{"compound": "In4TeSeS2", "space_group": "P3m1", "system": "neutral missing Se atom, 32-atom host supercell", "method": "HSE06", "calculated largest energy gap near the Fermi level [eV]": 0.588, "calculated energy separation between the highest filled and lowest empty states [eV]": 0.588}
{"compound": "SrHBr", "space_group": "P4/nmm", "system": "(100) surface, film thickness 6.3 Å", "method": "PBE+D3", "remark": "doubtful: it includes the strain energy of another functional's geometry", "specific surface energy [J m⁻²]": 0.7}
{"compound": "Hf3TaNb2N6", "space_group": "P3m1", "system": "S substituting for N (site 1 of 6), 16.7% S", "method": "PBEsol", "DOS near E_F (about ±0.4 eV) [states/eV per atom]": 0.332}
{"compound": "NiFe", "space_group": "C2", "system": "Co substituting for Fe (site 2 of 3), 8.33% Co", "method": "r2SCAN", "DOS near E_F (about ±0.4 eV) [states/eV per atom]": 0.676, "spin polarisation in the vicinity of the Fermi level [%]": -61.12, "M_tot per cell [μB]": 41.75, "largest atomic spin magnetic moment [μB]": 3.010}
{"compound": "cubic RuSe2", "method": "PET-OMat-S (machine-learned potential)", "E_f [eV/atom]": -0.4, "measured": "formation enthalpy = -162.1 kJ/mol (298.15 K, static decomposition pressures)"}
{"compound": "Pb3BaHF7", "space_group": "Amm2", "method": "LAK", "remark": "doubtful: it includes the strain energy of another functional's geometry", "E_f [eV/atom]": -2.7}
{"compound": "ordered Mg0.5Cd0.5Se", "space_group": "I-42d", "system": "(110) surface, film thickness 10.6 Å", "method": "PBE+D3(BJ)", "remark": "doubtful: it includes the strain energy of another functional's geometry", "specific surface energy [J m⁻²]": 0.6}
{"compound": "RuNiGe2", "space_group": "P21", "system": "(100) surface, film thickness 4.8 Å", "method": "PBEsol", "remark": "doubtful: it includes the strain energy of another functional's geometry", "specific surface energy [J m⁻²]": 1.6}
{"compound": "VWTa2Ge2Si6", "space_group": "I4mm", "method": "PBEsol", "density [g/cm3]": 8.931, "mean nearest-neighbour (NN) spacing [Å]": 2.619, "unit cell dimension a [Å]": 4.585, "lattice parameter c [Å]": 16.11, "mean W–neighbor distance (10 nearest neighbors) [Å]": 2.649, "mean V–neighbor distance (10 nearest neighbors) [Å]": 2.638}
{"compound": "Fe2CoNi2", "space_group": "I4/mmm", "method": "EAM (force field)", "elastic stiffness constant C44 [GPa]": 107.0, "Poisson's ratio (Voigt–Reuss–Hill average)": 0.334, "aggregate compressional wave velocity V_P [km/s]": 5.134, "isotropic aggregate V_S [km/s]": 2.564, "θ_D^el [K]": 382.3}
{"compound": "VF4", "system": "ultrathin sheet", "method": "r2SCAN", "CBM depth below vacuum [eV]": 6.9}
{"compound": "Ga2Al2P3Sb", "space_group": "R3m", "system": "neutral missing Sb atom, 32-atom supercell, referenced to the pure elements", "method": "PBE", "remark": "doubtful", "defect formation enthalpy ΔH_f [eV]": 2.1}
{"compound": "HfSiO4", "space_group": "F-43m", "system": "(110) surface, film thickness 11.6 Å", "method": "PBEsol", "ionization potential [eV]": 5.5}
{"compound": "ordered Mg0.5Zn0.5O", "space_group": "Pmn21", "system": "(100) surface, film thickness 8.2 Å", "method": "PBEsol", "specific surface energy [J m⁻²]": 1.2}
{"compound": "CsNiCl3", "space_group": "P63/mmc", "system": "(11-20) surface, 10.6 Å film", "method": "MACE-MPA-0+D3(BJ) (machine-learned potential)", "specific surface energy [J m⁻²]": 0.3}
{"compound": "AuIn", "space_group": "P4/mmm", "system": "(110) surface, film thickness 13.0 Å", "method": "WC", "remark": "doubtful: it includes the strain energy of another functional's geometry", "specific surface energy [J m⁻²]": 0.5}